[r²SCAN] RuCaO₄(111) in Pbcn: E_surf = 0.47 J/m²
[HSEsol] ordered Ga₀.₅Al₀.₅Sb in R3m: ΔEf = -0.24 eV/atom
[HSE06] ZnSnB₂O₆ in R3̄: computed smallest valence-to-conduction band separation at the same k-point = 5.54 eV
[r²SCAN+rVV10] NbCuF₆ in P4₂/mcm: ΔEf = -2.81 eV/atom
[diffusion Monte Carlo on cohesion (with LDA's fixed nodes)] cryolite-type YK₃F₆ in P2₁/c: DMC cohesive energy = 4.773 eV/atom
[r²SCAN+rVV10] ZnLiCsTe₂ in I4̄m2: volume = 30.7 Å3/atom
[the RPA on a reaction (on r²SCAN's orbitals)] GaNa₂H₅ in C2/c, reaction: emptying_H2: RPA mean reaction energy for full H₂ release = 0.07 eV per molecule
[r²SCAN] GaCuSeS(102) in I2₁2₁2₁: E_surf = 0.52 J/m²
[HSEsol] marcasite-type RuP2 in Pnnm: ΔEf = -0.87 eV/atom
[AMSET (on r²SCAN's bands)] Sb8Se9S3 in P-1: electron mobility μn in the solar cell = 36.1 cm²/Vs, μh in the photovoltaic cell = 9.8 cm²/Vs
[r²SCAN+DMFT at 600 K with a fixed double counting, paramagnetic] hexagonal SnFe₃: charge gap of the paramagnetic DMFT solution = 0.0 eV, largest unscreened (instantaneous) local moment along one axis within DMFT = 2.35 μB, largest long-lived local moment along one axis in paramagnetic DMFT = 1.80 μB
[r²SCAN] CsCl-type AlSc: volume = 19.1 Å3/atom
[r²SCAN] Al₂GaAs₃(331̄) in Cc: E_surf = 0.81 J/m²
[r²SCAN+rVV10] Ga₂ZnGeN₄ in I4̄2m: theoretical density = 6.14 g/cc, decomposition energy ΔEd (compound minus competing phases) = 5 meV atom⁻¹, cohesive energy Ec = 4.42 eV/atom
[diffusion Monte Carlo on cohesion (with LDA's fixed nodes, against r²SCAN)] CN in P6₃/mmc: cohesive energy correction ΔE_coh from diffusion quantum Monte Carlo = -0.05 eV/atom
[r²SCAN+rVV10] YLiS₂ in R3̄m: ΔEf = -2.14 eV/atom
[r²SCAN] CoTi₅(010) in Cmcm, spin polarisation off: E_surf = 2.04 J/m²
[the RPA on formation and cohesion (on r²SCAN's orbitals)] beta-Si₃N₄: RPA-calculated E_form = -1.198 eV/atom, RPA cohesive energy = 5.84 eV/atom [experiment: formation enthalpy = -828 kJ/mol, or -1.226 eV/atom (powder, 298.15 K, fluorine combustion calorimetry); Si3N4 (α, P31c): cohesive energy = 3993.2 kJ/mol]
[r²SCAN] Be₃Fe in I4/mmm, spin polarisation off: ΔEf = -0.06 eV/atom
[PBEsol+DMFT at 600 K with a fixed double counting, paramagnetic] Pt₅Te₄ in P2₁/c: charge gap of the paramagnetic DMFT solution = 0.0 eV, DMFT quasiparticle mass enhancement m*/mb = 1.04, Sommerfeld parameter γ per f.u. in dynamical mean-field theory (DMFT) = 6.0 mJ/(mol K²), instantaneous local moment (DFT+DMFT) = 0.904 μB, long-time μ_loc (DMFT) = 0.00 μB
[r²SCAN] Co3Ga2Ge2 in Immm: bulk elastic modulus = 153 GPa
[r²SCAN] Zn₂SrN₂ in P3̄m1: magnetic moment = 0.00 μB per atom
[HSE06] rock-salt MnO in Fm-3m: computed electronic band gap = 2.94 eV [experiment: band gap = 3.7 eV]
[r²SCAN] Cr₈O₂₁ in P1̄: volume = 13.9 Å3/atom